DFT results

FePI (Pmn21), -2% uniaxial strain along [010] by DFT-PBEsol → ΔE vs. the undeformed cell 2.210 meV atom⁻¹, σ (uniaxial, tension positive) -1.964 GPa
Pb4Sn2P2O13 (Imm2, orthorhombic), fixed Pb4Sn2Sb2O13 cell by DFT-PBEsol → calculated band gap 0.58 eV
NbTi3O8 (C2/m, monoclinic), (001) biaxial strain, ε_∥ = +2.4%, ε_⊥ = 0 by GFN1-xTB (tight binding) → mean density of states in a window of roughly ±0.4 eV centred on E_F 0.413 states/eV per atom, ΔE vs. the undeformed cell 11.18 meV atom⁻¹, mean in-plane stress (negative in compression) 7.291 GPa
rocksalt VC, at 3 GPa by DFT-PBE → mean atomic volume 8.9 A^3/atom; vs experiment: VC (Fm-3m) at ambient pressure: volume = 9.14 Å³/atom (diffraction)